Simulation summary

[hybrid DFT (HSE06)] Mn2Zn2As2Te in I-4m2: theoretical least direct gap = 1.29 eV
[DFT (r2SCAN)] orthorhombic Pd5PtBi4 in Pmm2, #25: shear modulus = 16 GPa, Young's modulus = 46 GPa
[hybrid DFT (HSE06)] alpha-BiBr: theoretical band gap = 1.01 eV [experimental value: band gap 0.22 eV (infrared absorption at room temperature)]
[DFT (r2SCAN)] tetragonal CoB2O4 in I-4, #82: density = 4.11 g/cm³, energy above competing phases = 54 meV/atom, cohesive energy = 6.21 eV/atom
[DFT (r2SCAN)] T′-Eu2CuO4: magnetic moment = 0.00 μB/atom
[DD-r2SCANH with spin-orbit coupling] hexagonal LaHBr2 in P6_3/mmc, #194: excess of the least direct gap over the band gap by DD-r2SCANH = 0.00 eV
[r2SCAN+D4] P2S18 in C2: magnetic moment = 0.00 μB/atom
[DFT (r2SCAN)] Sc6TeO12 in R-3: magnetic moment = 0.00 μB/atom